Fr₂MoCl₆ (Fm3̄m, no. 225) by r2SCAN+U+rVV10 -> average Fr Bader charge 0.89 e, average Mo Bader charge 2.01 e, average Cl Bader charge -0.63 e
YbHAt (P4/nmm, no. 129) by r2SCAN+rVV10 -> average Yb Bader charge 1.44 e, average H Bader charge -0.74 e, average At Bader charge -0.70 e
ordered Li₂Ge₀.₅Si₀.₅VO₅ (P4̄m2, no. 115) by r2SCAN+U -> energy separation to the next valence band of the same spin 0.00 eV
Ca₃WO₆ (C2/m, no. 12) by r2SCAN -> electron effective mass along the b axis 0.74 m₀, electron effective mass at 5° from the c axis 1.4 m₀, m_e* at 5° from the (100) plane normal 8.3 m₀
CaMnAmTiO₆ (Pc, no. 7) by r2SCAN+U -> Mn 3d electron count per atom (filled states) 4.9, occupied Mn 3d band center relative to the valence band maximum -4.63 eV, Am 6d electron count per atom (filled states) 1.2, occupied Am 6d band center relative to the valence band maximum -4.75 eV, Am 5f electron count per atom (filled states) 6.2, occupied Am 5f band center relative to the valence band maximum -0.81 eV
ordered Ta₀.₈Nb₀.₂ (I4/m, no. 87) by r2SCAN -> average Ta Bader charge -0.03 e, average Nb Bader charge 0.11 e
K2NaVCl6 (Fm-3m) by r2SCAN+U+rVV10 shifted to the HSE06 gap -> n(0) 1.70, high-frequency dielectric constant 2.88, refractive index n (λ = 589 nm) 1.73, constringence 28, direct optical absorption onset E_onset at 1 μm⁻¹ 3.14 eV, computed absorption onset relative to the band gap 0.18 eV
KTl₂TbBr₆ (R3, no. 146) by HSE06 (remark: 4f levels left out) -> computed band gap E_g 4.89 eV
SrGeO₃ (P2₁/c, no. 14) by r2SCAN -> dE_g/dP 55.3 meV/GPa, computed change in band gap per unit volumetric strain -3.37 eV, computed a_V (lowest direct gap) -3.37 eV, bulk modulus B 60.9 GPa; vs observed: SrGeO3 (Pm-3m): bulk modulus = 203 GPa (powder, synchrotron X-ray diffraction at 22-55 GPa)
ordered Sr₀.₅Ca₂.₅Sb₂ (C2/m, no. 12) by r2SCAN+rVV10 -> compression modulus 31 GPa
FeCrF₅ (P1̄, no. 2) by r2SCAN+U -> electron effective mass for density of states calculations 1.5 m₀, effective DOS N_c (T = 300 K) 4.5e+19 cm^-3, ΔE to next CB (same spin) 0.21 eV, energy separation to the opposite-spin conduction band minimum 0.06 eV, valence-band hole effective mass 17 m₀, valence band DOS mass 17 m₀
CsCl-type LaHg (Pm-3m) by r2SCAN -> local magnetic moment on La 0.19 Bohr magnetons
HfGe2O6 (C2/c) by r2SCAN -> electron effective mass in a direction tilted 20 degrees from the perpendicular to the ab plane 0.44 m₀, electron effective mass along a direction 20° from [100] 0.50 m₀, electron effective mass along the b axis 0.90 m₀
CeCr₃(BO₃)₄ (R32, no. 155) by r2SCAN+U -> Ce 5d electron count per atom (filled states) 1.1, occupied Ce 5d band center relative to the valence band maximum -5.47 eV, Ce 4f electron count per atom (filled states) 1.2, occupied Ce 4f band center relative to the valence band maximum -0.29 eV, Cr 3d electron count per atom (filled states) 4.0, occupied Cr 3d band center relative to the valence band maximum -3.72 eV
HoBi2O4Cl (P4/mmm) by r2SCAN -> nearest-neighbour bond length d(Bi–O) 2.22 Å, nearest-neighbour bond length d(Ho–O) 2.36 Å, nearest-neighbour bond length d(Bi–Cl) 3.38 Å
Sr₂MnGeSe₅ (Cmc2₁, no. 36) by r2SCAN+rVV10 -> Mn 3d electron count per atom (filled states) 5.3, normalized first moment of the occupied Mn 3d projected density of states about E_F -2.91 eV, Ge 4s electron count per atom (filled states) 1.3, normalized first moment of the occupied Ge 4s projected density of states about E_F -10.05 eV, Ge 4p electron count per atom (filled states) 2.3, Se 4p electron count per atom (filled states) 4.9
distorted trirutile CrTa₂O₆ by r2SCAN+U -> C46 -22.4 GPa
Ba₂Sr₄Sb₃O₂ (I4/mmm, no. 139) by r2SCAN+rVV10 -> Ba 5p electron count per atom (filled states) 5.9, normalized first moment of the occupied Ba 5p projected density of states about E_F -12.56 eV, Sb 5s electron count per atom (filled states) 1.8, normalized first moment of the occupied Sb 5s projected density of states about E_F -7.68 eV, Sb 5p electron count per atom (filled states) 4.8, normalized first moment of the occupied Sb 5p projected density of states about E_F -0.70 eV
UO₂(SeO₃) (P2₁/m, no. 11) by r2SCAN+rVV10 -> hole mass along the b-axis 1.8 m₀, effective mass of holes in a direction inclined at 12° to [101] 3.3 m₀, effective hole mass m_h parallel to [101̄] 6.8 m₀
Zr2Pd2Ag (P4/mbm) by r2SCAN -> cell volume per atom 18.8 A^3/atom
Sr₂ZnRuO₅ (Cmc2₁, no. 36) by r2SCAN -> largest sphere-integrated spin magnetisation 1.06 Bohr magnetons, E(best non-AM order) − E(best AM order) -17 meV per magnetic atom
Y₂Co₂SnC (Immm, no. 71) by r2SCAN -> PDOS(E_F) of yttrium 4d orbitals per eV per atom of Y 0.65, PDOS(E_F) of cobalt 3d orbitals per eV per atom of Co 0.75, PDOS(E_F) of tin 5s orbitals per eV per atom of Sn 0.010, PDOS(E_F) of tin 5p orbitals per eV per atom of Sn 0.43, PDOS(E_F) of carbon 2p orbitals per eV per atom of C 0.20
LaRhS (P6̄m2, no. 187) by r2SCAN -> nearest-neighbour bond length d(Rh–S) 2.44 Å, nearest-neighbour bond length d(La–Rh) 3.11 Å
Ca₃YPd₄ (P4/mmm, no. 123) by r2SCAN -> reflectivity at 450 nm 45 %, reflectivity at 550 nm 63 %, reflectivity at 633 nm 71 %, reflectivity at 650 nm 73 %
Y₃RuAl₃Sn₂ (P6̄2m, no. 189) by r2SCAN -> Y 4d electron count per atom (filled states) 2.1, normalized first moment of the occupied Y 4d projected density of states about E_F -2.25 eV, Ru 4d electron count per atom (filled states) 7.5, normalized first moment of the occupied Ru 4d projected density of states about E_F -1.91 eV, Al 3p electron count per atom (filled states) 2.2, normalized first moment of the occupied Al 3p projected density of states about E_F -3.05 eV
LaRhAu₂ (C2/c, no. 15) by r2SCAN -> electric field gradient V_zz at La -12.2 ×10²¹ V/m², lanthanum electric field gradient (EFG) asymmetry parameter 0.57, magnitude of C_Q(La) 60.9 MHz, highest zero-field quadrupole resonance frequency of the La nuclei 12.6 MHz, electric field gradient V_zz at Rh 11.8 ×10²¹ V/m², rhodium electric field gradient (EFG) asymmetry parameter 0.81
α-N (Pa3̄, no. 205) by r2SCAN+rVV10 -> electron effective mass for density of states calculations 3.7 m₀, effective DOS N_c (T = 300 K) 1.8e+20 cm^-3, splitting between the lowest and second-lowest conduction bands 0.00 eV, valence-band hole effective mass 12 m₀, valence band DOS mass 32 m₀, effective density of states in the valence band at 300 K 4.4e+21 cm^-3
Cr-jarosite KCr₃(SO₄)₂(OH)₆ by HSE06 -> maximum absolute local magnetic moment on Cr (atomic-sphere integration) 2.46 Bohr magnetons; vs observed: ordered moment = 1.1 μB (jarosite, for Cr)
HgS (P6₃/m, no. 176) by r2SCAN+rVV10 -> cell volume per atom 30.7 A^3/atom; vs observed: HgS (F-43m): volume = 25.05 Å³/atom (diffraction)
Ta₂Si (I4/mcm, no. 140) by r2SCAN (remark: metallic, and in good metals electrons carry most of the heat) -> Wiedemann–Franz electronic thermal conductivity at 300 K 21 W/(m K), ratio of bulk modulus to shear modulus 1.85, v_l 5.41 km s⁻¹, shear wave velocity 3.03 km s⁻¹, v_m 3.37 km s⁻¹, θ_Debye 399 K, theoretical minimum κ_L 1.0 W/(m K)
Sc₅Ni₂Ge (I4/mcm, no. 140) by r2SCAN -> ε_2^inter(0.5 eV) 73, ε_2^inter(0.75 eV) 45, ε_2^inter(1 eV) 35, ε_2^inter(1.25 eV) 26, ε_2^inter(1.5 eV) 21, ε_2^inter(2 eV) 17
C₁₄H₁₆F₂O₂ (P1̄, no. 2) by r2SCAN+rVV10 shifted to the HSE06 gap -> n(0) 1.66, high-frequency dielectric constant 2.76, refractive index n (λ = 589 nm) 1.69, long-wavelength Δn 0.209, birefringence at 589 nm 0.234, constringence 35